Computed values

According to r²SCAN, the gold scandium ruthenium oxide Au2ScRuO6 [P-1] has a formation energy of -1.3 eV per atom.
At the HSE level, Be$_6$Al$_2$O$_9$ [P31m] shows a calculated band gap of 8.8 eV.
At the r2SCAN+U+rVV10 level, Fe$_3$SbO$_6$ [P$\bar{3}$] shows a magnetisation with spins free to turn of 0.00 T and a net moment per magnetic atom with spins free to turn of 0.00 μB.
According to GGA-PBEsol, ZrNb$_3$Fe$_8$ [P$\bar{4}$m2] (remark: the magnetic order is undecided) has a largest atomic moment of 1.26 μB, a magnetisation of 0.00 T, a size of the spin polarisation at Fermi level of 0.00 % and a lead of parallel spins over the best other order of -2 meV per magnetic atom.
At the r²SCAN level, SiB$_5$C(001) [C2/m] (remark: may be polar) shows a surface energy of 2.7 J/m².
In the lab, Ga4As3P (alloy, F-43m) shows a band gap of 1.72 eV (film, photoluminescence). At the HSE level, Ga$_4$As$_3$P [P$\bar{4}$3m] shows a calculated band gap of 1.7 eV.
At the r2SCAN+rVV10 level, WNi3P5 [Pm] shows a density of 7.20 g/cm³, an energy above competing phases of 37 meV/atom, a cohesive energy of 5.00 eV/atom and a states at Fermi level of 0.27 per eV per atom.
According to r²SCAN, KLaTc$_2$O$_6$(210) [Pmn2$_1$] has a surface energy of 1.4 J/m².
At the r2SCAN+rVV10 level, Ni2SbP [P212121] shows a calculated band gap of 0.0 eV.
At the r²SCAN level, the (110) surface of Pd8Pb [I4/mmm] shows a surface energy of 1.4 J/m².
At the r2SCAN+U level, Cu3Nb2O8 [P-1] shows a density of 5.59 g/cm³ and an energy above competing phases of 16 meV/atom.
According to r²SCAN, cerium orthovanadate [P2$_1$/c] has a shear modulus of 45 GPa and a Young's modulus of 117 GPa.
At the r²SCAN level, Al$_2$VO$_4$(001) [P4$_1$22] (remark: may be polar) shows a surface energy of 1.8 J/m².
At the r²SCAN level, Cs$_2$Cr$_3$H$_{10}$ [C2/m] shows a formation energy of -0.1 eV per atom.
At the r²SCAN level, Cr$_2$ZnGe [P2$_1$/m] shows a largest atomic moment of 3.27 μB, a magnetisation of 0.00 T, a size of the spin polarisation at Fermi level of 0.00 % and a lead of parallel spins over the best other order of -286 meV per magnetic atom.
At the r²SCAN level, Y$_2$MoN$_4$ [Imma] shows a density of 5.42 g/cm³, an energy above competing phases of 72 meV/atom and a cohesive energy of 6.00 eV/atom.